Computed values

Q: What does HISS give for NaAgAl2S4 (space group I-4) (+2% biaxial strain in the (001) plane)?
A: The computed direct gap E_g,dir is 4.382 eV, the ΔE vs. the undeformed cell is 2.516 meV per atom and the average in-plane stress (σ_xx + σ_yy)/2 (tensile > 0) is 0.919 GPa.

Q: What does BEEF-vdW give for Rb3BiSe4 (space group I-43m)?
A: The computed direct gap E_g,dir is 0.718 eV.

Task: estimate the AM05 result for GeSe2 (space group P41212).
Answer: computed direct gap E_g,dir 1.499 eV
As measured, GeSe2 (P21/c) has a band gap of 2.5 eV (crystalline).

Q: What does r2SCAN+SOC give for AuLiCuPSe4 (space group I-4) (+1% uniaxial strain along [001])?
A: The computed direct gap E_g,dir is 0.692 eV.

Task: estimate the B1WC result for Ba3Ag2Cd2As4 (space group P-3m1).
Answer: computed direct gap E_g,dir 0.633 eV

Task: estimate the r²SCAN result for gallium niobate (space group I-4).
Answer: computed direct gap E_g,dir 5.635 eV

Q: What does GGA-PBEsol give for CsLiPdO2 (space group C2/m)?
A: The computed direct gap E_g,dir is 1.148 eV.

Q: What does DFT-LDA give for strontium peroxide (space group Immm) (-2% uniaxial strain along [100])?
A: The computed direct gap E_g,dir is 2.039 eV.

Task: estimate the DFT-LDA result for Mg2BeZn3Te6 (space group P3m1).
Answer: computed direct gap E_g,dir 1.303 eV

Task: estimate the AM05 result for BaHN (space group Pnma).
Answer: computed direct gap E_g,dir 1.295 eV

Q: What does rMS-RPBEl give for Cs2Al2As2S (space group C2/m)?
A: The computed direct gap E_g,dir is 2.007 eV.

Q: What does HSE give for delafossite silver aluminate (space group R-3m) (+1.5% shear strain between [0001] and [11-20])?
A: The computed direct gap E_g,dir is 4.155 eV.

Q: What does HISS give for B20 RuGe (space group P2_13)?
A: The computed direct gap E_g,dir is 0.955 eV.
In experiments on it, the band gap is 0.15 eV (B20 cubic, ceramic, electrical resistivity).

Q: What does HSE06+D3(BJ) give for ZrSe3 (space group P21/m)?
A: The computed direct gap E_g,dir is 1.076 eV.

Q: What does HSE give for YAl2GaN4 (space group Pmm2)?
A: The computed direct gap E_g,dir is 3.650 eV.

Task: estimate the HSE12 result for post-perovskite magnesium metagermanate (+0.5% biaxial strain in the (100) plane).
Answer: computed direct gap E_g,dir 5.225 eV
Experiment gives unstrained MgGeO3 (Pbca) an optical gap of 5.68 eV (polycrystal, 295 K, diffuse reflectance).

Task: estimate the HSE result for Cu2ZnSiS4 (space group Pc) (+1.5% biaxial strain in the (001) plane).
Answer: computed direct gap E_g,dir 2.955 eV
When unstrained Cu2ZnSiS4 (wurtz-stannite, Pmn21) is measured, the smallest direct gap is 3.32 eV (300 K).

Q: What does r²SCAN give for CsYCdSe3 (space group Cmcm)?
A: The computed direct gap E_g,dir is 2.696 eV.
Measurements on it find an optical gap of 2.54 eV (for light along the 11.1 Å axis, at an unstated temperature, by optical absorption, on a single crystal).

Task: estimate the HISS result for ordered ZrS1.5Se0.5 (space group C2/m).
Answer: computed direct gap E_g,dir 1.844 eV

Q: What does PBE0@PBE give for Cs3TaO8 (space group I-42m)?
A: The computed direct gap E_g,dir is 6.500 eV.

Task: estimate the PBEsol+D3(BJ)-ATM result for ordered K2Te0.5Se0.5 (space group P4/mmm).
Answer: computed direct gap E_g,dir 2.176 eV

Task: estimate the PBE0-1/3 result for AlB2P3 (space group P3m1) (at 4 GPa).
Answer: computed direct gap E_g,dir 3.389 eV

Q: What does GGA-PBEsol give for rutile-type zirconia (at 6 GPa)?
A: The computed direct gap E_g,dir is 3.684 eV.
As measured, ZrO2 (monoclinic, P21/c) at ambient pressure has a smallest direct gap of 5.3 eV (electron energy loss spectroscopy).

Task: estimate the GW (G₀W₀@r2SCAN) result for KNaTiF6 (space group P312) (+2% biaxial strain in the (10-10) plane).
Answer: computed direct gap E_g,dir 9.933 eV

Q: What does HSE06+D3(BJ) give for Ti3PtSe8 (space group P-3m1) (on the lattice of Hf3PtSe8) (remark: doubtful: the gap is so narrow that the bands may be crossed or inverted)?
A: The computed direct gap E_g,dir is 0.358 eV.

Task: estimate the PBEsol+D3(BJ) result for CsLiSe (space group P-6m2) (on the lattice of CsLiS).
Answer: computed direct gap E_g,dir 2.401 eV

Task: estimate the r²SCAN result for K2MgGeCl6 (space group R-3).
Answer: computed direct gap E_g,dir 3.946 eV

Q: What does HSE give for CuGa3P2Te2 (space group P-4m2) (on the lattice of CuGa3P2Se2)?
A: The computed direct gap E_g,dir is 1.046 eV.

Task: estimate the HSE06+D3(BJ) result for SnHfSSe3 (space group P3m1).
Answer: computed direct gap E_g,dir 2.002 eV

Q: What does r²SCAN give for NaAgLiSb (space group P6_3mc) (remark: doubtful: the gap is so narrow that the bands may be crossed or inverted)?
A: The computed direct gap E_g,dir is 0.091 eV.

Task: estimate the HSE06@PBE result for CsAsH2 (space group Cm).
Answer: computed direct gap E_g,dir 2.414 eV

Q: What does r2SCAN+D3(BJ) give for Sc2CF2 (space group R-3m) (+2.25% biaxial strain in the (0001) plane, other dimensions held)?
A: The computed direct gap E_g,dir is 1.815 eV.